DFT results

[LDA] h-BN-type magnesium oxide, P63/mmc before relaxation: frequency of the lowest Γ-point optical mode (negative values denote imaginary frequencies) = 297.1 cm^-1, mean high-frequency relative permittivity = 2.945, n_avg (long-wavelength limit, mean over directions) = 1.716, linear birefringence (e-ray index minus o-ray index) = 0.000 [experimental value: MgO (Fm-3m): refractive index 1.71 (at 2000 nm); MgO (rocksalt, Fm-3m): electronic permittivity 2.95 (single crystal, 295 K, infrared reflectance)]
[PBE+U] EuBF₄Cl (Pmn2₁, no. 31): largest single-site spin moment (m_max) = 6.740 μ_B
[PBEsol] CuAu-I-type MnPt, +3% strain along [001], no Poisson relaxation: net magnetization = 0.00 μB/atom
[r2SCAN] AlInSb₂ (R3m, no. 160), -3% strain along [0001], no Poisson relaxation: mh* (harmonic average over directions) = 0.138 m₀
[PBEsol] ZrSnTe4, sheet, +1.6% biaxial strain in its plane: strain energy = 4.118 meV per atom, mean normal membrane stress (tension positive) = 0.862 N/m
[PBEsol] Zr₃HfSe₈ (Cmmm, no. 65): average volume per atom = 22.9 A^3/atom
[PBE] hexagonal close-packed zinc, +2% strain along [0001], no Poisson relaxation: density of electronic states g(E) within roughly 0.2 eV on either side of the Fermi level = 0.189 states/eV per atom
[PBE] SmTe (P63/mmc), started as wurtzite: largest single-site spin moment (m_max) = 5.773 μ_B
[PBE] SnSSe, two-dimensional crystal, fixed PtSSe cell (remark: doubtful): IP = 5.99 eV
[SCAN] Al₂Ga₄P₃As₃ (Pm, no. 6) (remark: doubtful: it includes the strain energy of another functional's geometry): formation energy from the elements = -0.49 eV atom⁻¹
[GW (G₀W₀@PBE)] MgCdZnO3 (P3m1), +1.5% uniaxial strain along [1-100]: calculated minimum vertical band gap = 2.085 eV
[PBEsol] Mn₃W₂Si (P6₃/mmc, no. 194), ferromagnetic order: density of electronic states g(E) within roughly 0.4 eV on either side of the Fermi level = 1.076 states/eV per atom, near-EF spin polarization = 31.48 %, largest single-site spin moment (m_max) = 1.219 μ_B
[PBE] Hg₂Cd₃Te₅ (R3m, no. 160), ε_biax = +2% in the (100) plane: average volume per atom = 37.4 A^3/atom
[RPBE] Nb2AsP (Imm2), -0.75% uniaxial strain along [001] (remark: doubtful): density of electronic states g(E) within roughly 0.2 eV on either side of the Fermi level = 0.168 states/eV per atom
[PBEsol] Zr₃HfS₈ (P4̄m2, no. 115), at p = 6 GPa: average volume per atom = 18.9 A^3/atom
[TPSS] Ni₆ZrSi₆ (P6/mmm, no. 191): calculated band gap = 0.00 eV
[r2SCAN] CrHfCSi (R3m, no. 160) (remark: doubtful: it includes the strain energy of another functional's geometry): formation energy from the elements = -0.23 eV atom⁻¹
[r2SCAN] NaKH₂ (P4/mmm, no. 123) (remark: doubtful; without LO-TO splitting): highest-frequency Γ mode without LO–TO splitting = 841 cm^-1
[PBEsol] CoMnSb₄ (P2/m, no. 10), uniaxial strain ε = -2% along [100]: longest Mn–neighbour distance in the first coordination sphere = 2.603 Å, average lateral strain = 0.963 %
[LDA] Al4P3N (Amm2) (remark: doubtful): Debye temperature (elastic) = 576.5 K
[PBEsol] Sr2AsF (P4/mmm), -2% biaxial strain in the (001) plane: average in-plane stress (tensile positive) = -3.244 GPa
[HSE06@PBE] CaMgGe (F-43m), -1% biaxial strain in the (111) plane: calculated band gap = 1.11 eV
[PBE] DyFeSi2 (Immm): formation energy from the elements = -0.58 eV atom⁻¹
[PBE+rVV10L] ZrZnP (P-62m), +2.4% uniaxial strain along [0001]: density of electronic states g(E) within roughly 0.2 eV on either side of the Fermi level = 0.552 states/eV per atom, strain energy = 3.158 meV per atom, stress along the uniaxial loading direction (positive for tension) = 2.562 GPa
[PBE] normal spinel manganese gallate (remark: not the ground state): net magnetization = 0.71 μB/atom
[PBEsol] 4H-barium ruthenate (P6₃/mmc, no. 194), ε_biax = -1.5% in the (0001) plane: average volume per atom = 13.0 A^3/atom [experimental value: unstrained BaRuO3 (R-3m): volume 13.78 Å³/atom (diffraction)]
[LDA] SnCuAg₂ (P2₁/m, no. 11), ε_biax = +1.5% in the (100) plane: D(EF) = 0.258 states/eV per atom, strain energy = 2.884 meV per atom, average in-plane stress (tensile positive) = 1.858 GPa
[PET-MAD-S 1.6 (machine-learned potential)] SrHfZn6Ge3 (P-6): average volume per atom = 17.8 A^3/atom
[r2SCAN] PbSiCSn (R3m, no. 160) (remark: doubtful: it includes the strain energy of another functional's geometry): formation energy from the elements = 0.20 eV atom⁻¹
[PBEsol] ZnGeCSe (I2₁2₁2₁, no. 24): longest Ge–neighbour distance in the first coordination sphere = 1.952 Å
[r2SCAN] TiO2(B) (C2/m), -3% uniaxial strain along [010]: electron effective mass = 2.01 m₀ [experimental value: unstrained TiO2 (anatase, I41/amd): electron mass 1 m_e (smallest effective mass, slightly oxygen-deficient)]
[MACE-MPA-0 (machine-learned potential)] Cu₂OSe (P4̄m2, no. 115), +6.75% [100]/[001] shear strain: strain energy = 0.726 meV per atom, σ_shear = 0.221 GPa